DFT results

compound; space group; case; functional; remark; result; experiment
Ta2O5; Cmmm; point defect Nb_Ta, site fraction 1/8; PBE0@PBE; -; "calculated largest energy gap near the Fermi level 4.559 eV; calculated E_gap (HOMO-LUMO) 4.559 eV"; undoped Ta2O5 (Amm2): band gap 4.0 eV (powder, diffuse reflectance)
Cd2SSe; P3m1; neutral point defect S_i, cell size N_atoms = 36; HSE06; doubtful: the step to a band edge, which was taken from another method's bands, may not hold here; "calculated largest energy gap near the Fermi level 1.677 eV; calculated E_gap (HOMO-LUMO) 1.677 eV"; -
chalcopyrite LiInTe2; -; neutral point defect Li_i, cell size N_atoms = 32; PBEsol; -; "calculated largest energy gap near the Fermi level 1.126 eV; calculated E_gap (HOMO-LUMO) 0.000 eV"; undoped LiInTe2 (chalcopyrite, I-42d): band gap 1.46 eV
In2GaP3; P3m1; neutral point defect V_In (site 2 of 2), cell size N_atoms = 24; PBE+D3(BJ); -; "calculated largest energy gap near the Fermi level 0.605 eV; calculated E_gap (HOMO-LUMO) 0.000 eV"; -
polar orthorhombic HfO2; Pca21; neutral point defect V_O (4-fold site), cell size N_atoms = 24; PBE; -; "calculated largest energy gap near the Fermi level 2.258 eV; calculated E_gap (HOMO-LUMO) 1.382 eV"; undoped HfO2 (phase not stated): band gap 5.5 eV (approximate)
LiBiO3; R-3; neutral point defect V_Bi, cell size N_atoms = 40; AM05; doubtful; calculated largest energy gap near the Fermi level 0.422 eV; undoped LiBiO3 (Pccn): optical gap 1.7 eV (diffuse reflectance)
W2Mo2Se5Te3; P3m1; neutral point defect Mo_W (next to 6 Se), cell size N_atoms = 36; HSE06@PBE; -; "calculated largest energy gap near the Fermi level 0.729 eV; calculated E_gap (HOMO-LUMO) 0.729 eV"; -
MgZn5O6; P3m1; neutral point defect V_O (site 1 of 6), cell size N_atoms = 36; HSE06@PBE; -; "calculated largest energy gap near the Fermi level 2.127 eV; calculated E_gap (HOMO-LUMO) 2.127 eV"; -
w-BN; P63mc; S substituting for N, 1 in 18; r2SCAN; -; "calculated largest energy gap near the Fermi level 4.580 eV; calculated E_gap (HOMO-LUMO) 0.000 eV"; undoped BN (hexagonal, P63/mmc): band gap 6.4 eV (approximate)
PbBr2; P63mc; neutral point defect Br_Pb, cell size N_atoms = 24; HSE06@PBE; -; "calculated largest energy gap near the Fermi level 2.080 eV; calculated E_gap (HOMO-LUMO) 0.757 eV; net spin magnetic moment per cell 3 Bohr magnetons; highest spin magnetic moment among all atomic sites 0.849 Bohr magnetons"; undoped PbBr2 (Pnma): band gap 4.1 eV (8 K, two-photon excitation spectroscopy)
GeBi2Te4; -; point defect S_Te (next to 3 Bi) in a sheet, site fraction 1/16; HSE06@PBE; -; "calculated largest energy gap near the Fermi level 0.656 eV; calculated E_gap (HOMO-LUMO) 0.656 eV"; -
B6C3SeS2; -; isolated sheet; SCAN; -; "calculated largest energy gap near the Fermi level 1.544 eV; calculated E_gap (HOMO-LUMO) 1.544 eV"; -
MnRh2O4; Fd-3m; neutral Rh vacancy, 28-atom cell; r2SCANh; -; "calculated largest energy gap near the Fermi level 0.861 eV; calculated E_gap (HOMO-LUMO) 0.000 eV"; -
Cs2SiF6; Fm-3m; -; PBE+D3; -; "calculated largest energy gap near the Fermi level 7.202 eV; calculated E_gap (HOMO-LUMO) 7.202 eV"; -
Se3S; P31; -; HSE06@PBE; -; "calculated largest energy gap near the Fermi level 1.811 eV; calculated E_gap (HOMO-LUMO) 1.811 eV"; -
H2CuSO5; P-1; N substituting for O (site 2 of 5), 10% N; r2SCAN+rVV10; -; "calculated largest energy gap near the Fermi level 3.608 eV; calculated E_gap (HOMO-LUMO) 0.559 eV"; -